Calculated properties

| compound | symmetry | case | functional | remark | result | experimental value |
|---|---|---|---|---|---|---|
| tetragonal Al$_{8}$NP$_{7}$ | P$\bar{4}$m2 | at a pressure of 1.5 GPa | TPSSh | - | calculated lowest direct bandgap 1.568 eV | - |
| 2H-WSe$_{2}$ | - | under +4.5% shear between [11$\bar{2}$0] and [0001] | r2SCAN+rVV10 | - | calculated lowest direct bandgap 1.710 eV | unstrained WSe2 (P63/mmc): smallest direct gap 1.69 eV (0 K, reflectance of the A exciton) |
| tetragonal CuIn$_{3}$P$_{2}$S$_{2}$ | P$\bar{4}$m2 | - | HSE | - | calculated lowest direct bandgap 1.083 eV; hole effective mass m$_{h}$* harmonically averaged over directions 0.377 m0 | - |
| Cu2HgGeSe2Te2 | Fmm2 | -1.6% biaxial strain in the (010) plane | HSE | doubtful | calculated lowest direct bandgap 0.365 eV | - |
| tetragonal Na$_{2}$CuPS$_{4}$ | I$\bar{4}$ | - | HSE | - | calculated lowest direct bandgap 3.480 eV; hole effective mass m$_{h}$* harmonically averaged over directions 1.575 m0 | - |
| tetragonal ZnGeP$_{2}$ | P$\bar{4}$m2 | - | M05 | - | calculated lowest direct bandgap 1.830 eV | ZnGeP2 (chalcopyrite, I-42d): smallest direct gap 2.37 eV (300 K, A transition, pseudodirect material) |
| AlZrCN | R3m | - | HSE | - | calculated lowest direct bandgap 2.156 eV | - |
| orthorhombic BGaAl$_{3}$As$_{5}$ | Imm2 | - | HSE | - | calculated lowest direct bandgap 1.553 eV | - |
| orthorhombic Ca$_{2}$CdO$_{3}$ | Immm | - | r²SCAN | - | calculated lowest direct bandgap 1.505 eV | - |
| rhombohedral Cs$_{3}$Li$_{3}$As$_{2}$ | R$\bar{3}$m | - | evGW@r2SCAN | - | calculated lowest direct bandgap 2.806 eV | - |
| SnGeSeTe | R3m | at 1 GPa | r²SCAN | - | calculated lowest direct bandgap 0.480 eV | - |
| tetragonal Mg$_{2}$AuGaSe$_{4}$ | I$\bar{4}$2m | at a pressure of 4 GPa | HSE | - | calculated lowest direct bandgap 2.095 eV | - |
| LuHBr2 | P63/mmc | - | r2SCANh | - | calculated lowest direct bandgap 4.782 eV | - |
| monoclinic NaLiH$_{4}$O$_{2}$BrI | Pm | - | HSE | - | calculated lowest direct bandgap 4.885 eV | - |
| rhombohedral In$_{2}$Al$_{5}$As$_{4}$P$_{3}$ | R3m | (0001)-plane biaxial strain: -1% | PBE0+SOC | - | calculated lowest direct bandgap 2.473 eV | - |
| PtCaH4 | Immm, no. 71 | - | HSE | - | calculated lowest direct bandgap 2.525 eV | - |
| orthorhombic CsCuS | Cmcm | uniaxial [010] strain of +1.2% | LDA | - | calculated lowest direct bandgap 1.587 eV | - |
| Ca6SSe3Te2 | C2/m | - | HSE | - | calculated lowest direct bandgap 2.673 eV; hole effective mass m$_{h}$* harmonically averaged over directions 0.402 m0 | - |
| monoclinic Rb$_{3}$BAs$_{2}$ | C2/c | under +5.4% shear between [001] and [010] | B3PW91 | - | calculated lowest direct bandgap 2.892 eV | - |
| titanite-type CaGe$_{2}$O$_{5}$ | C2/c | uniaxial [010] strain of -3% | RS-DDH | - | calculated lowest direct bandgap 5.847 eV | - |
| tetragonal KHBr$_{2}$ | I4/mcm | - | LDA (VWN) | - | calculated lowest direct bandgap 4.167 eV | - |
| alpha-HgS | - | (11$\bar{2}$0) plane strained biaxially by +1.6%, remaining dimensions unchanged | rVV10 | - | calculated lowest direct bandgap 1.243 eV | unstrained HgS (P3121): band gap 2.1 eV (red form) |
| rock-salt MgSe | Fm$\bar{3}$m | at a pressure of 4.5 GPa | r²SCAN | - | calculated lowest direct bandgap 3.891 eV | MgSe (zinc blende, F-43m) at ambient pressure: band gap 4.05 eV (300 K) |
| orthorhombic Cd$_{2}$TiSe$_{2}$S$_{2}$ | Fmm2 | - | HSE | - | calculated lowest direct bandgap 2.614 eV | - |